ilesite (MnSO4·4H2O): theory against experiment

Volume: calculated: r²SCAN+U+rVV10 8.82 Å³/atom | measured: 9.23 Å³/atom (293 K, diffraction); 9.23 Å³/atom (diffraction)
Formation energy: calculated: r²SCAN+U+rVV10 -1.342 eV/atom | measured: -2257 kJ/mol for MnSO4(H2O)4, or -1.3 eV/atom (formation enthalpy, monoclinic, 298 K); -2256.4 kJ/mol for MnSO4(H2O)4, or -1.2992 eV/atom (formation enthalpy, 298 K); -539.3 kcal/mol for MnSO4(H2O)4, or -1.299 eV/atom (formation enthalpy, 298 K, from decomposition pressures and heats of solution)
Density: calculated: r²SCAN+U+rVV10 2.33 g/cm³ | measured: 2.2 g/cm³ (monoclinic)